Computed values

Q: What does DFT-HSE06 give for wolframite-type scandium tantalate (under biaxial strain of +1.5% in the (010) plane)?
A: The cell volume per atom is 12 Å³/atom.

Q: What does DFT (LDA) give for MgRh3B (space group Pm-3m)?
A: The cell volume per atom is 13 Å³/atom.

Q: What does r2SCAN+D3(BJ) give for HfZr2Se3S3 (space group P1)?
A: The cell volume per atom is 24 Å³/atom.

Task: estimate the DFT-HSE06 result for TeN2 (space group Fd-3m).
Answer: cell volume per atom 25 Å³/atom

Task: estimate the MACE-MPA-0 (machine-learned potential) result for TaNbCN (space group P63mc).
Answer: cell volume per atom 11 Å³/atom

Q: What does DFT-r2SCAN give for KInSi2O6 (space group C2/c)?
A: The cell volume per atom is 12 Å³/atom.

Task: estimate the MS-B86bl result for Co2C (dicobalt carbide) (space group Pnnm) (under biaxial strain of -2.25% in the (001) plane).
Answer: cell volume per atom 9 Å³/atom
When unstrained Co2C (Pnnm) is measured, the volume is 9.38 Å³/atom (diffraction).

Task: estimate the PET-OMAD-S (machine-learned potential) result for CaPbScIn (space group F-43m).
Answer: cell volume per atom 25 Å³/atom

Q: What does MACE-MPA-0 (machine-learned potential) give for NiB4 (space group R-3m) (under biaxial strain of -2% in the (0001) plane)?
A: The cell volume per atom is 7 Å³/atom.

Task: estimate the DFT-PBEsol result for NiMgZn5 (space group P4/mmm).
Answer: cell volume per atom 15 Å³/atom

Q: What does PET-OMat-S (machine-learned potential) give for FePdNi2B2 (space group Fmm2) (remark: not the ground state)?
A: The cell volume per atom is 10 Å³/atom.

Q: What does DFT (LDA) give for RbNaLi2Te2 (space group P4mm)?
A: The cell volume per atom is 28 Å³/atom.

Task: estimate the DFT-HSE06 result for Al2NP (space group R3m) (under biaxial strain of -3% in the (0001) plane).
Answer: cell volume per atom 14 Å³/atom

Task: estimate the PET-OMat-S (machine-learned potential) result for MgHg4SeTe4 (space group Imm2).
Answer: cell volume per atom 35 Å³/atom

Task: estimate the MS0 result for AgHg2InTe2Se2 (space group Fmm2).
Answer: cell volume per atom 31 Å³/atom

Q: What does r2SCAN+SOC give for BaRh3B2 (space group P6/mmm) (under biaxial strain of -1% in the (0001) plane)?
A: The cell volume per atom is 14 Å³/atom.

Task: estimate the DFT-PBEsol result for Fr2Na3I3Cl2 (space group Cm).
Answer: cell volume per atom 38 Å³/atom

Q: What does DFT-r2SCAN give for CaRu2Sb2 (space group I4/mmm)?
A: The cell volume per atom is 22 Å³/atom.

Task: estimate the DFT-r2SCAN result for Ba3ZrSnPbO9 (space group P3m1).
Answer: cell volume per atom 15 Å³/atom

Q: What does DFT-HSE06 give for chalcopyrite silver gallium sulfide (space group I-42d)?
A: The cell volume per atom is 22 Å³/atom.
In experiments on it, the volume is 21.30 Å³/atom (diffraction).

Task: estimate the BEEF-vdW result for MgCd4S5 (space group Imm2).
Answer: cell volume per atom 26 Å³/atom

Q: What does DFT-HSE06 give for Mg3NiPd2 (space group P4/mmm)?
A: The cell volume per atom is 15 Å³/atom.

Task: estimate the r2SCANh result for Mg2PSb3 (space group Cmc21).
Answer: cell volume per atom 31 Å³/atom

Q: What does CHGNet 0.3.0 (machine-learned potential) give for BaSi6N8O (space group Imm2) (under biaxial strain of -2.4% in the (001) plane)?
A: The cell volume per atom is 12 Å³/atom.